Calculated properties

HSE06 hybrid DFT run on RbSb (#19), substitutional lead on the antimony site (PbSb) (7-fold site), 1 in 16 finished: calculated maximum gap around the Fermi energy = 0.600 eV, calculated energy of the lowest unoccupied state relative to the highest occupied state = 0.600 eV, net spin magnetic moment per cell = 1 μ_B, highest spin moment of any atom = 0.268 μ_B; vs experiment: undoped RbSb (P212121): band gap = 0.88 eV
HSE06 hybrid DFT run on rhombohedral Ba2BiTaO6, substitutional strontium on the tantalum site (SrTa), 1 in 4 finished: calculated maximum gap around the Fermi energy = 1.361 eV, calculated energy of the lowest unoccupied state relative to the highest occupied state = 0.617 eV, net spin magnetic moment per cell = 3 μ_B, highest spin moment of any atom = 0.311 μ_B; vs experiment: Ba2BiTaO6 (R-3): band gap = 3.2 eV (film, 40 nm, optical absorption)
HISS run on MgCu2SiSTe3 (#8) finished: calculated maximum gap around the Fermi energy = 2.176 eV, calculated energy of the lowest unoccupied state relative to the highest occupied state = 2.176 eV
HSE06 hybrid DFT run on Pb4SeTe3 (#6) (remark: doubtful) finished: calculated maximum gap around the Fermi energy = 0.577 eV, calculated energy of the lowest unoccupied state relative to the highest occupied state = 0.577 eV
mBEEF run on In5GaP5Sb (#25) finished: calculated maximum gap around the Fermi energy = 0.432 eV, calculated energy of the lowest unoccupied state relative to the highest occupied state = 0.432 eV
DFT (PBEsol) run on In5Ga2P5As2 (#44), substitutional tellurium on the arsenic site (TeAs) (next to 4 In), 1 in 4 finished: calculated maximum gap around the Fermi energy = 0.308 eV, calculated energy of the lowest unoccupied state relative to the highest occupied state = 0.000 eV
B3PW91 run on GaS (#166) finished: calculated maximum gap around the Fermi energy = 2.882 eV, calculated energy of the lowest unoccupied state relative to the highest occupied state = 2.882 eV; vs experiment: GaS (3-layer polytype, R-3m): band gap = 2.55 eV (film, room-temperature photoluminescence)
DFT (PBEsol) run on ZrV2O7 (Pa-3), W substituting for Zr, 1 in 4 (remark: doubtful) finished: calculated maximum gap around the Fermi energy = 2.265 eV; vs experiment: undoped ZrV2O7 (Pa-3): optical gap = 2.05 eV (ceramic, 298 K, UV-vis absorption)
DD-r²SCANH run on Mg3Cd3Se4Te2 (#156), substitutional arsenic on the tellurium site (AsTe) (next to 4 Cd), 1 in 8 (remark: doubtful) finished: calculated maximum gap around the Fermi energy = 1.340 eV, net spin magnetic moment per cell = 0.000 μ_B, highest spin moment of any atom = 0.000 μ_B
HSE06 hybrid DFT run on SnBGe10 (#1), middle pair finished: calculated maximum gap around the Fermi energy = 0.482 eV, calculated energy of the lowest unoccupied state relative to the highest occupied state = 0.000 eV
SCAN+rVV10 run on SrPbTeO6 (#149), neutral tellurium self-interstitial (Te_i), 27-atom cell finished: calculated maximum gap around the Fermi energy = 1.608 eV, calculated energy of the lowest unoccupied state relative to the highest occupied state = 1.608 eV
revPBE0 run on Cu3Ga3Se2Te4 (#5), substitutional nickel on the copper site (NiCu) (site 3 of 3), 8.33% Ni (remark: doubtful: differences from other cells or methods may come from unequal k-meshes, smearings or other settings) finished: calculated maximum gap around the Fermi energy = 1.919 eV, calculated energy of the lowest unoccupied state relative to the highest occupied state = 1.919 eV
HSEsol run on MgZn3Sn2O8 (#12), neutral oxygen vacancy (VO) (next to 1 Mg, 2 Sn and 1 Zn), 28-atom cell finished: calculated maximum gap around the Fermi energy = 1.893 eV, calculated energy of the lowest unoccupied state relative to the highest occupied state = 1.893 eV
HSE06 hybrid DFT run on K4AuCuAs2 (#12), substitutional cadmium on the gold site (CdAu), 1 in 4 finished: calculated maximum gap around the Fermi energy = 1.475 eV, calculated energy of the lowest unoccupied state relative to the highest occupied state = 0.000 eV
vdW-DF-cx run on ilmenite-type ZnSnO3, substitutional selenium on the zinc site (SeZn), 1 in 8 finished: calculated maximum gap around the Fermi energy = 1.585 eV, calculated energy of the lowest unoccupied state relative to the highest occupied state = 0.099 eV; vs experiment: undoped ZnSnO3 (R-3): band gap = 3.7 eV (powder, optical absorption)
HSE06 hybrid DFT run on In3GaAl2As6 (#6), substitutional germanium on the aluminum site (GeAl) (site 2 of 2), 1 in 4 finished: calculated maximum gap around the Fermi energy = 0.409 eV, calculated energy of the lowest unoccupied state relative to the highest occupied state = 0.000 eV
CAM-B3LYP run on Rb2Cd2OSe2 (#12), neutral oxygen vacancy (VO), 28-atom cell finished: calculated maximum gap around the Fermi energy = 4.873 eV, calculated energy of the lowest unoccupied state relative to the highest occupied state = 4.873 eV
HSE06 hybrid DFT run on BaBiO3 (R3) finished: calculated maximum gap around the Fermi energy = 2.626 eV, calculated energy of the lowest unoccupied state relative to the highest occupied state = 2.626 eV
r2SCAN meta-GGA run on Ag2Al2Se3Te (#5), substitutional cobalt on the aluminum site (CoAl), 12.5% Co (remark: doubtful: the moment doesn't fit the electron count, so bands are partly filled on this k-mesh) finished: calculated maximum gap around the Fermi energy = 0.920 eV, calculated energy of the lowest unoccupied state relative to the highest occupied state = 0.000 eV
PBEsol+U run on H2MnPCO6 (#12), substitutional cadmium on the manganese site (CdMn), 1 in 4 finished: calculated maximum gap around the Fermi energy = 3.105 eV, calculated energy of the lowest unoccupied state relative to the highest occupied state = 3.105 eV
mTASK run on zincblende CdS (#216), substitutional tungsten on the cadmium site (WCd), 1 in 16 finished: calculated maximum gap around the Fermi energy = 2.639 eV, calculated energy of the lowest unoccupied state relative to the highest occupied state = 0.346 eV; vs experiment: undoped CdS (sphalerite, F-43m): band gap = 2.42 eV (298 K)
B3LYP run on HfSe5 (#63) (remark: doubtful) finished: calculated maximum gap around the Fermi energy = 0.278 eV, calculated energy of the lowest unoccupied state relative to the highest occupied state = 0.278 eV
HSE06 hybrid DFT run on CuAlSeTe (#9), substitutional sulfur on the tellurium site (STe), 1 in 10 finished: calculated maximum gap around the Fermi energy = 2.165 eV, calculated energy of the lowest unoccupied state relative to the highest occupied state = 2.165 eV
optB88-vdW run on Cd3Se2Te (#43), neutral cadmium vacancy (VCd) (site 3 of 3), 24-atom cell finished: calculated maximum gap around the Fermi energy = 0.564 eV, calculated energy of the lowest unoccupied state relative to the highest occupied state = 0.000 eV